Computed values

Within DFT-PBE, the (110) surface of WGeSi (space group I4mm) (4.6 Å film) (remark: doubtful: it includes the strain energy of another functional's geometry) is found to have a surface energy of 1.90 J/m².

Within MACE-MPA-0 (machine-learned potential), a neutral Si-on-C antisite in 2H-SiC (space group P63mc) (under -0.75% of biaxial strain in the (0001) plane, 36-atom cell, C-rich) is found to have a defect formation energy of 5.39 eV.

Within DFT (LDA), the (11-20) surface of AlInNSb (space group R3m) (7.7 Å film) is found to have a mean distance to the nearest neighbour of 2.098 Å, a distance between the film's outermost nuclei of 7.233 Å and a shortest distance between two atoms of 1.795 Å.

Within DFT (LDA), Si4C3Ge (space group Amm2) is found to have a density of states within about 0.4 eV of the Fermi level of 0.102 states/eV per atom.

Ge-site B (B_Ge) in GeC7 (space group P-43m) (1 in 8) was studied in r2SCAN+rVV10, where its computed widest gap near the Fermi level equals 2.682 eV and its computed gap between filled and empty levels equals 0.000 eV.

Within DFT (LDA), the (100) surface of TiGeSb (space group P4/nmm) (9.2 Å film) is found to have a work function of 4.31 eV.

Bi substituting for Hf (site 4 of 5) in Hf5S6Se4 (space group P3m1) (1 in 15) was studied in PET-OMat-S+D3(BJ) (machine-learned potential), where its substitution energy equals 4.69 eV.

alpha-Al2O3 (space group R-3c) was studied in DFT (r2SCAN) (remark: doubtful: it includes the strain energy of another functional's geometry), where its energy of formation equals -3.37 eV per atom. Experimentally, it has a formation enthalpy of -1675.7 kJ/mol (α).

Within GLLB-SC, a two-dimensional crystal of MoSeTe (space group P63mc) (2 layers) is found to have a computed band gap of 0.99 eV.

WO2 (space group P21/c) was studied in DFT (r2SCAN), where its volume equals 9.9 Å³ per atom. In experiments on it, the volume is 11.09 Å³/atom (diffraction).

Within DFT (r2SCAN), the (11-20) surface of AlGa2P2As (space group P3m1) (3.9 Å film) is found to have a surface energy of 0.69 J/m².

ordered Si0.5Ge2.5P4 (space group Pm) was studied in DFT (r2SCAN) (remark: doubtful: it includes the strain energy of another functional's geometry), where its energy of mixing from Si3P4 and Ge3P4 in the P63/m structure equals 3.476 meV/atom.

The (11-20) surface of ordered Mg0.5Zn0.5S0.5Se0.5 (space group P3m1) (6.0 Å film) was studied in DFT (LDA), where its ionization potential equals 6.19 eV.

Within PBEsol+U, Ge-site Nb (Nb_Ge) in HfZn2GeO6 (space group R3) (1 in 4) is found to have a net spin moment of the cell of 0.926 μB and a largest spin moment on one atom of 0.604 μB.

Within DFT-PBEsol, the (100) surface of Al3YN4 (space group C2/m) (14.8 Å film) is found to have an ionization potential of 3.73 eV.

Within DFT-PBEsol, Cd-site Ag (Ag_Cd) (site 1 of 2) in ZnCdMgO3 (space group Cm) (25% Ag) is found to have a net spin moment of the cell of 1 μB and a largest spin moment on one atom of 0.306 μB.